compound & space group & system & functional & remark & result & experiment \\
\hline
IrNi₂PtSi₄ & No. 6 & -1% biaxial strain in the (100) plane & GGA-PBE & - & length of lattice vector a 5.388 Å; unit-cell parameter b 3.459 Å; length of lattice vector c 5.816 Å; ρ_calc 9.451 g cm⁻³; mean NN distance 2.357 Å; shortest Ir–X distance (X in the first shell) 2.336 Å & - \\
ordered PbHf₀.₅Ti₀.₅O₃ & No. 160 & - & PBE+U & - & average volume per atom 13.7 Å³/atom & - \\
CoPtNi2Si4 & Pm & - & PET-OMat-S (machine-learned potential) & - & bulk modulus B 174 GPa & - \\
zinc germanium arsenide (ZnGeAs₂) & No. 160 & - & GGA-PBE & - & average volume per atom 23.7 Å³/atom & ZnGeAs2 (I-42d): volume 22.40 Å³/atom (diffraction) \\
MoTi & No. 221 & - & EAM (force field) & - & energy difference ΔE with respect to the Pmm2 phase 57.15 meV/atom & - \\
Ni2STe & R3m & - & PBE+D3(BJ) & - & average volume per atom 16.6 Å³/atom & - \\
Co₂GeMn & No. 225 & - & GGA-PBEsol & - & average volume per atom 11.4 Å³/atom & - \\
ordered Cs₀.₅K₀.₅Fe₂As₂ & No. 65 & - & MACE-MPA-0 (machine-learned potential) & without LO-TO splitting & top zone-centre optical mode 242 cm⁻¹ & - \\